Calculated properties

Crystal, Symmetry, System, Theory, Remark, Result, experimental value
N3Ti2Zr, #139, "neutral vacancy on the nitrogen sublattice (V(N)) (next to 2 Ti and 4 Zr), 30-atom cell", DFT-r2SCAN, -, D(E) averaged from about 0.4 eV below to about 0.4 eV above E_F 0.407 states/eV per atom, -
Mo3ReS5Se3, #6, -, PBE+D3(BJ), -, formation energy per atom -0.73 eV per atom, -
GaLuO3, #12, "neutral vacancy on the lutetium sublattice (V(Lu)), 30-atom cell", DFT-r2SCAN, -, calculated largest gap near E_F 3.005 eV; calculated ε(lowest unoccupied) − ε(highest occupied) 0.090 eV, -
Mo2S3Se, C2/m, "sheet, 3 layers", r²SCAN+D3(BJ), -, energy of cleavage 0.46 J m-2, -
GaInN2, #156, -, revPBE+D3(BJ), -, calculated E_g^dir 0.399 eV, "In0.5Ga0.5N (alloy, wurtzite, P63mc): band gap = 1.75 eV (film, 295 K, optical absorption)"
Cl3Cr, #153, "neutral vacancy on the chromium sublattice (V(Cr)) (site 2 of 2), 24-atom cell", rev-vdW-DF2, -, net spin magnetization integrated over the cell 12 μ_B; largest single-site spin moment (m_max) 2.819 μ_B, -
NTi, -, "(001)-oriented surface, 18.8 Å film", DFT-PBE, -, workfunction 2.80 eV, NTi (Fm-3m): work function = 3.74 eV (approximate value)
CoScTe, #216, "(110)-oriented surface, 4.2 Å film", DFT-PBEsol, -, calculated E_g^dir 0.207 eV, -
B2NP, #160, -, DFT-PBEsol, doubtful: the gap is so narrow that the bands may be crossed or inverted, calculated band gap E_g 0.08 eV, -
CN4Si2, #41, "(100)-oriented surface, 11.0 Å film", HSE06@PBE, -, calculated E_g^dir 5.171 eV, -
HfZrSi2Se2, P4mm, -, PET-OMAD-S (machine-learned potential), doubtful: it relaxed to a cell whose proportions differ from the given one's by over 8%, maximum zone-centre vibrational frequency of the computational cell 358.7 cm-1, -
zinc-blende BP, F-43m, "(110) surface, 9.5 Å film", DFT (LDA), -, E_surf 2.39 J m-2, -
As2Fe8PbSb, #107, -, rSCAN, -, net spin moment 1.75 μ_B/atom, -
CHf4N2, #119, "oxygen dopant on a nitrogen site (O(N)) (site 1 of 2), 1 in 10", DFT-PBEsol, -, D(E) averaged from about 0.4 eV below to about 0.4 eV above E_F 0.476 states/eV per atom, -
rhombohedral BiAlO3, R3c, "(11-20) surface, 8.0 Å film", DFT-PBEsol, -, ionization potential 5.76 eV, -
Al2Co, #139, -, DFT-PBE, -, volume 12.9 Å^3/atom, -
PdAu, R-3m, "(10-10) surface, 4.9 Å film", revPBE, -, workfunction 5.29 eV, -
InN6Si2YZn2, #1, -, PET-OMat-S (machine-learned potential), -, "G_H 75.97 GPa; Young's modulus (Voigt–Reuss–Hill average) 195.7 GPa; maximum zone-centre vibrational frequency of the computational cell 861.2 cm-1; energy of mixing ΔE_mix (reference states: YZnSiN3 and InZnSiN3, both in space group Cc) 2.600 meV atom⁻¹; polycrystalline Poisson's ratio ν (Hill average) 0.288; polycrystalline longitudinal elastic wave velocity v_l 6.945 km/s", -
AlAsInP, #156, -, DFT-PBE, -, volume 24.9 Å^3/atom, -
AlGaN4Sc2, #156, "neutral vacancy on the nitrogen sublattice (V(N)) (next to 1 Al and 3 Sc), 32-atom cell", DFT-PBEsol, -, net spin magnetization integrated over the cell 0.997 μ_B; largest single-site spin moment (m_max) 0.124 μ_B, -
HfO4Ti, #12, "(100)-oriented surface, 5.1 Å film", DFT-PBE, -, ⟨d_NN⟩ 1.957 Å; slab thickness between the outermost nuclei 3.500 Å; shortest interatomic contact 1.896 Å, -
Fe6NiPt, #225, "neutral vacancy on the platinum sublattice (V(Pt)), 32-atom cell, from the pure elements", PET-OMat-S (machine-learned potential), -, E_f 2.52 eV, -
AlLi2O4V, -, "film, in (100) orientation,, about 10 Å thick (on the ordered crystal's own axes)", DFT-r2SCAN, -, ionization potential 3.07 eV, -
SeS3, Im-3m, -, DFT-PBEsol, -, D(E) averaged from about 0.4 eV below to about 0.4 eV above E_F 0.476 states/eV per atom, -
O4SiSn, #113, "(100)-oriented surface, 6.8 Å film", DFT-PBE, -, ionization potential 7.66 eV, -
chalcopyrite AgGaS2, #122, "(110)-oriented surface, 4.0 Å film", HSE06@PBE, -, calculated band gap E_g 3.63 eV, bulk AgGaS2 (I-42d): band gap = 2.73 eV
CsCl-type ClK, -, "(110)-oriented surface, 10.6 Å film", DFT-r2SCAN, -, ionization potential 5.85 eV, ClK (Fm-3m): ionisation energy = 8.72 eV (photoelectric threshold)
Sc4Se2Te3S, -, sheet, DFT-PBEsol, doubtful, E_vac − E_CBM 5.06 eV, -
AlAs4Ga3, #38, "neutral vacancy on the arsenic sublattice (V(As)) (next to 2 Al and 2 Ga), 32-atom cell, from the pure elements", DFT-PBEsol, doubtful, E_f 3.52 eV, -
Al2As3Ga, -, "film, in (100) orientation,, about 8 Å thick ({110} on the underlying cubic axes), with P for the outermost As", HSE06@PBE, -, E_vac − E_CBM 3.90 eV, -
Fe4Ni, Fmmm, -, DFT-PBE, -, net spin moment 1.97 μ_B/atom, Fe0.8Ni0.2 (alloy): saturation moment per atom = 2.22 μB
EuGe2-type BaSi2, -, "strontium dopant on a barium site (Sr(Ba)), 1 in 9", DFT-PBEsol, -, D(E) averaged from about 0.4 eV below to about 0.4 eV above E_F 0.337 states/eV per atom, -